Calculated properties

A neutral La vacancy (site 2 of 5) in MgLa14Bi (P4/mmm) (32-atom cell, from the pure elements) was studied in PBEsol, where its E_form equals 1.6 eV.
N replacing O (N_O) (site 1 of 3) in zinc metasilicate (R3m, #160) (16.7% N) was studied in PBEsol, where its total magnetization of the cell equals 0.995 Bohr magnetons and its largest local magnetic moment (spin contribution) equals 0.466 Bohr magnetons.
Within HSE06, Lu replacing Sr (Lu_Sr) in Sr₂AuBiO₆ (C2/m, #12) (1 in 10) is found to have a theoretical largest energy gap near the Fermi level of 2.595 eV and a theoretical gap between the highest occupied and lowest unoccupied levels of 0.000 eV.
Within r2SCAN, a (112̄0)-oriented Au₃Zn surface (P6̄m2, #187) (5.8 Å film) is found to have a WF of 4.8 eV.
Within SevenNet-0 (machine-learned potential), Cs₂CuAgCrTe₄ (Cm, #8) is found to have a shear sound speed (polycrystalline) of 1.179 km/s and a θD^el of 123.4 K.
Within PBEsol, YLu3As2SbBi (Pm) is found to have a ΔHf of -1.2 eV atom⁻¹.
Within rVV10, a (100)-oriented MgPbSe₂ surface (C2/m, #12) (10.1 Å film) is found to have an electron affinity (EA) of 4.1 eV.
The (100) surface of Ga5P3As2 (Imm2) (5.9 Å film) was studied in r2SCAN, where its electron affinity (EA) equals 4.9 eV.
A neutral Zr-site vacancy (V_Zr) in ZrRhAs (F4̄3m, #216) (24-atom cell, from the pure elements) was studied in r2SCAN, where its E_form equals 5.1 eV.
Within MS1, Zr₆GaBi₂ (P6̄2m, #189) is found to have a density of electronic states g(E) within roughly 0.4 eV on either side of the Fermi level of 0.462 states/eV per atom.
Within r2SCAN, a neutral Cu-on-Al antisite (14-fold site) in YbCu4Al8 (Immm) (26-atom cell, from the pure elements) is found to have an E_form of -0.1 eV.
Within BEEF-vdW, a (001)-oriented Y₆CoCu₅ surface (Immm, #71) (21.6 Å film) is found to have a WF of 3.4 eV.
Within BEEF-vdW, a (112̄0)-oriented La₂IrAg surface (R3̄m, #166) (12.6 Å film) is found to have a WF of 3.3 eV.
Within PBEsol+D3, a (112̄0)-oriented ordered Mg₀.₂Cd₀.₈Te surface (R3m, #160) (6.9 Å film) is found to have an electron affinity (EA) of 3.5 eV.
Within HSE06, a neutral S-site vacancy (V_S) (site 2 of 3) in ordered TaWS₁.₅Se₂.₅ (P3m1, #156) (36-atom cell, from the pure elements) (remark: doubtful: it includes the strain energy of another functional's geometry) is found to have an E_form of 3.8 eV.
A neutral Sm-site vacancy (V_Sm) in SmBi₂O₄Br (P4/mmm, #123) (32-atom cell) was studied in HSE06, where its total magnetization of the cell equals 12.04 Bohr magnetons and its largest local magnetic moment (spin contribution) equals 4.852 Bohr magnetons.
As replacing Ti (As_Ti) in titanium disilicide (P3₂12, #153) (1 in 9) was studied in HSE06, where its ΔE_sub equals 4.2 eV.
Within r²SCAN+D3(BJ), TiVGe (P4/nmm) is found to have a cell volume per atom of 15 Å3/atom.
Within LDA, a (100)-oriented SrTe₃ surface (P4̄2₁m, #113) (15.5 Å film) is found to have an electron affinity (EA) of 4.3 eV.
Within mTASK, Au replacing Li (Au_Li) (site 2 of 2) in hexagonal lithium peroxide (P6₃/mmc, #194) (25% Au) (remark: doubtful) is found to have a theoretical largest energy gap near the Fermi level of 1.902 eV. When undoped LiO (P63/mmc) is measured, the optical gap is 3.0 eV (powder, 295 K, UV/Vis diffuse reflectance).
Within HSE06, a neutral Pd-site vacancy (V_Pd) (7-fold site) in Pd₃Te₄ (C2/m, #12) (28-atom cell) is found to have a density of electronic states g(E) within roughly 0.4 eV on either side of the Fermi level of 0.431 states/eV per atom.
Within AM05, Ta₂AlRh₅ (Fmm2, #42) (close pair) is found to have a density of electronic states g(E) within roughly 0.4 eV on either side of the Fermi level of 0.397 states/eV per atom.
HfTiSn (P6̄2m, #189) was studied in HSE06 (remark: doubtful: it includes the strain energy of another functional's geometry), where its ΔHf equals -0.4 eV atom⁻¹.
Within r2SCAN, S replacing N (S_N) (site 1 of 3) in Hf₃Cr₂C₂N₃ (R3m, #160) (1 in 12) is found to have a density of electronic states g(E) within roughly 0.4 eV on either side of the Fermi level of 0.342 states/eV per atom, a spin polarisation near the Fermi level of 22.76 % and a largest local magnetic moment (spin contribution) of 2.484 Bohr magnetons.
Within HISS+SOC, the (11-20) surface of CdZn3S2Te2 (P3m1) (4.1 Å film) is found to have a theoretical lowest direct band-gap energy E_dir of 3.621 eV.
The (110) surface of MnFe2Ga (Fm-3m) (4.0 Å film) was studied in PBEsol+SOC (remark: not the ground state), where its largest single-atom μ_orb (magnitude) equals 0.046 Bohr magnetons.
Within PBEsol, Mg₃BeCd₂Se₆ (P1, #1) is found to have a cell volume per atom of 25 Å3/atom.
A neutral Na-site vacancy (V_Na) (site 1 of 2) in Na₂TlSbI₆ (R3, #146) (30-atom cell) was studied in r²SCAN+D4 (remark: doubtful: the moment doesn't fit the electron count, so bands are partly filled on this k-mesh), where its total magnetization of the cell equals 0.556 Bohr magnetons and its largest local magnetic moment (spin contribution) equals 0.099 Bohr magnetons.
A thin (110)-oriented layer of Co₂AlSi (about 8 Å thick (on the ordered crystal's own axes)) was studied in vdW-DF-C09 (remark: doubtful: a missing or small moment may come from starting with too little spin, or none), where its density of electronic states g(E) within roughly 0.2 eV on either side of the Fermi level equals 0.871 states/eV per atom.
Co₄Pt₅Cu (P4/mmm, #123) was studied in r²SCAN+rVV10, where its density of electronic states g(E) within roughly 0.4 eV on either side of the Fermi level equals 0.765 states/eV per atom, its spin polarisation near the Fermi level equals -57.14 % and its largest local magnetic moment (spin contribution) equals 2.191 Bohr magnetons.
ordered Na₀.₅Li₂.₅TeF (I4/mmm, #139) was studied in WC, where its ΔHf equals -1.8 eV atom⁻¹.
ZrHf2Se5S (Cm) was studied in SevenNet-0+D3(BJ) (machine-learned potential), where its K0 equals 33 GPa.